crystal & space group & functional & remark & formation energy per atom [eV/atom] & lab value \\
\hline
YLuAt6 & #38 & PET-MAD-S 1.6+D3(BJ) (machine-learned potential) & - & -1.4 & - \\
GaAl5N6 & P31m & RPA@r2SCAN & - & -1.4 & - \\
BaLuCuSe3 & Cmcm & r2SCAN & - & -1.8 & - \\
SrCaRu2Ge2 & #99 & AM05 & - & -0.5 & - \\
niobium diboride & #194 & WC & doubtful: it includes the strain energy of another functional's geometry & -0.7 & NbB2 (P6/mmm): formation enthalpy = -198 kJ/mol (298 K, calorimetry) \\
HfZr3Ti2N6 & #164 & PET-OMat-S (machine-learned potential) & - & -1.8 & - \\
Li2BaO2 & #164 & MACE-MPA-0 (machine-learned potential) & - & -2.1 & - \\
MgAlGaO4 & Cmc21 & PBEsol & - & -2.5 & - \\
Ba2Br5 & #72 & r2SCAN+SOC & - & -2.3 & - \\
kesterite Cu2ZnSiTe4 & - & MS0 & - & -0.2 & - \\
TiPH & #216 & r2SCAN & - & -0.2 & - \\
LaH2Br & #166 & PET-MAD-S 1.6+D3(BJ) (machine-learned potential) & - & -1.4 & - \\
D019 WIr3 & P63/mmc & RPA@r2SCAN & - & -0.4 & - \\
Ca2PdSi & Amm2 & PBEsol & - & -0.6 & - \\
TaIrAu & #44 & LDA & doubtful: it includes the strain energy of another functional's geometry & -0.4 & - \\
Ti6ReMoNi4 & I4/mmm & HSE06 & - & -0.3 & - \\
Ca2InSbO6 & #12 & HSE06 & - & -2.2 & - \\
In2BiSbTe4 & P2/m & PET-OMAD-S (machine-learned potential) & - & -0.2 & - \\
SrCdSn & #186 & PBEsol & - & -0.6 & - \\
cubic titanium trialuminide & - & RPA@r2SCAN & - & -0.4 & TiAl3 (I4/mmm): formation enthalpy = -34 kcal/mol \\
lithium gallium disulfide & #115 & r2SCAN & - & -1.2 & - \\
V2PdN & #194 & mBEEF & - & -0.8 & - \\
Rb3ClBr2 & #164 & MACE-MPA-0 (machine-learned potential) & - & -1.9 & - \\
Hf2SnPtSe8 & #10 & r2SCAN+rVV10 & - & -0.9 & - \\